DFT results

[HSE06 hybrid DFT] Na4GaBr5 (C2/m, monoclinic): formation energy per atom = -1.51 eV per atom
[DFT (PBEsol)] Rh3Cu7 (Cm): formation energy per atom = 0.06 eV per atom
[DFT-LDA] BeMnS2 (I-42d, tetragonal): formation energy per atom = -0.77 eV per atom
[r2SCAN+D4] C4H4I2 (P-1, triclinic) (remark: doubtful: it includes the strain energy of another functional's geometry): formation energy per atom = 0.06 eV per atom
[PET-OMat-S (machine-learned potential)] HfZrAl2N4 (R3m, rhombohedral): formation energy per atom = -1.42 eV per atom
[DFT (PBEsol)] Zr2Rh4NiPd (Cmmm, orthorhombic): formation energy per atom = -0.67 eV per atom
[DFT-LDA] MoPt2-type VPt2 (remark: doubtful: it includes the strain energy of another functional's geometry): formation energy per atom = -0.58 eV per atom [experiment: formation enthalpy -111.6 kJ/mol (direct synthesis calorimetry at 1473 K)]
[SevenNet-0 (machine-learned potential)] Y4SnSiS2 (I-4m2, tetragonal): formation energy per atom = -1.38 eV per atom
[SevenNet-l3i5 (machine-learned potential)] Ti4Co2CuIn4 (P2/m, monoclinic): formation energy per atom = -0.28 eV per atom
[DFT-LDA] Pt4ZrSTe9 (Cm, monoclinic) (remark: doubtful: it includes the strain energy of another functional's geometry): formation energy per atom = -0.43 eV per atom
[HSE06 hybrid DFT] CaInI3 (R3m, rhombohedral): formation energy per atom = -1.31 eV per atom
[HSE06 hybrid DFT] LaY2In3Se6 (C2/m), C2/m order with 56% unlike pairs: formation energy per atom = -1.50 eV per atom